1. HfNbC₂ (hafnium niobium carbide) [R3̄m], +1% biaxial strain in the (11-20) plane: rSCAN (remark: doubtful: the average over energy may be far from the value at the Fermi level itself, and can even change the other way) density of states within about 0.2 eV of the Fermi energy 0.318 states/eV per atom
2. BaPtTe (barium platinum telluride) [P6₃/mmc]: PET-OMAD-S (machine-learned potential) minimum optical phonon frequency ω_min at the Γ point (imaginary modes negative) 46.40 cm-1
3. Rb₂KIrBr₆ (rubidium potassium iridium bromide) [Fm3̄m]: rev-vdW-DF2 formation energy -1.37 eV atom⁻¹
4. SnSr₂O₂SeS [Cm]: HSE (remark: doubtful: it includes the strain energy of another functional's geometry) energy of mixing ΔE_mix (reference states: Sr₂SnO₂S₂ and Sr₂SnO₂Se₂, both in space group C2/m) 3.875 meV atom⁻¹
5. Y-Pt-Al compound YPt₂Al₃ [P6/mmm]: BLYP (remark: without LO-TO splitting) highest optical phonon frequency at Γ 424 cm-1
6. Si₅C [I4̄m2], +2.25% biaxial strain in the (001) plane: MEAM (force field) strain energy 9.470 meV atom⁻¹, direction-averaged in-plane stress σip (positive for tension) 3.969 GPa
7. ZnCd5S4Se2 [Cm]: r²SCAN V/N 25.5 Å3/atom
8. Mo2RuCu [Cmmm]: GGA-PBEsol minimum optical phonon frequency ω_min at the Γ point (imaginary modes negative) 69.61 cm-1, electron-phonon mass enhancement parameter λ 0.544, electronic mean free path ℓ at 300 K 5.797 nm
9. LaRhGe [P-6m2]: optPBE-vdW formation energy -0.87 eV atom⁻¹
10. BTe [P-3m1]: rev-vdW-DF2 V/N 21.0 Å3/atom
11. ScSb₃Se₂Te₄ [Pm]: optB88-vdW electron effective mass 0.23 m₀
12. SrCdBiF (strontium cadmium bismuth fluoride) [P4/nmm], -1% uniaxial strain along [110]: GGA-PBEsol strain energy 0.328 meV atom⁻¹, tension-positive uniaxial stress -0.445 GPa
13. Ag2PbSiTe4 [I-42m]: HSE theoretical band gap 0.83 eV
14. ordered In₀.₅Ga₀.₅As₀.₂₅Sb₀.₇₅ [Pmm2], -1% biaxial strain in the (100) plane: GGA-PBEsol V/N 29.6 Å3/atom
15. SrGeSSe [P4/mmm]: HSE ρ_calc 4.395 g cm⁻³, nearest-neighbor distance averaged over all atoms 2.905 Å, a 4.200 Å, cell length c 5.809 Å, mean bond length between the Ge site and its 6 nearest neighbours 2.948 Å
16. PtCoGeSi [Pmn21]: MACE-MPA-0 (machine-learned potential) formation energy -0.47 eV atom⁻¹
17. ordered Ta₀.₅Nb₀.₅As [Pc]: PET-OMat-S (machine-learned potential) aggregate shear-wave velocity VS 3.009 km s⁻¹, θD from the mean sound velocity 382.3 K
18. BiPTe₂Br₂ [Pm]: B3PW91 theoretical band gap 1.30 eV
19. GaB₂P₃ [P3m1], at 4 GPa: evGW@r²SCAN theoretical band gap 0.86 eV
20. Ag-In-Sn compound AgInSn [Cm]: optB86b-vdW (remark: doubtful: it includes the strain energy of another functional's geometry) formation energy 0.05 eV atom⁻¹
21. PbW₄La₂SiGe₂C₂ [I4mm]: mBEEF V/N 17.2 Å3/atom
22. Tl₂Ga₂AlN₅ (thallium gallium aluminum nitride) [R3m]: r²SCAN formation energy -0.09 eV atom⁻¹
23. RbPbIrH₆ (rubidium lead iridium hydride) [P3m1]: HSE06+BSE Eb (lowest direct exciton) 0.589 eV, lowest bright exciton energy 2.515 eV
24. wurtzite boron phosphide: GGA-PBEsol V/N 11.5 Å3/atom; vs measured: BP (F-43m): volume = 11.68 Å³/atom (diffraction)
25. LiAgGa₂S₄ (lithium silver gallium sulfide) [I4̄2m], +2.4% biaxial strain in the (001) plane: SevenNet-l3i5 (machine-learned potential) (remark: without LO-TO splitting) highest optical phonon frequency at Γ 375 cm-1
26. Nb₄V₂C₃ (niobium vanadium carbide) [P31m]: HSE minimum optical phonon frequency ω_min at the Γ point (imaginary modes negative) 159.8 cm-1
27. AlBa₂O₃Cl [P4/nmm]: MACE-MPA-0 (machine-learned potential) elastic tensor component C44 30.38 GPa, Poisson's ratio (Voigt–Reuss–Hill average) 0.243, longitudinal acoustic velocity (polycrystalline average) 4.407 km s⁻¹, aggregate shear-wave velocity VS 2.568 km s⁻¹, θD from the mean sound velocity 324.2 K
28. InCd₂PN₄ [Pmn2₁], on the lattice of Mg2InPN4: GGA-PBEsol (remark: without LO-TO splitting) highest optical phonon frequency at Γ 1014 cm-1
29. Ni-Pt-Ag-Bi compound Ni₂PtAg₃Bi₆ [R3̄], -1% biaxial strain in the (0001) plane: WC theoretical band gap 0.00 eV
30. ordered Mg₂In₀.₅Ga₀.₅SbN₄ [Pm]: DFT-LDA (remark: doubtful) hole eff. mass (directional harmonic avg.) 0.468 m₀
31. Y-Zr-Ni compound YZr₂Ni₂ [I4/mmm]: optB86b-vdW (remark: doubtful: it includes the strain energy of another functional's geometry) formation energy -0.27 eV atom⁻¹
32. Zr-Mg-Sn compound Zr₄MgSn [I422]: GGA-PBEsol bulk modulus K 96 GPa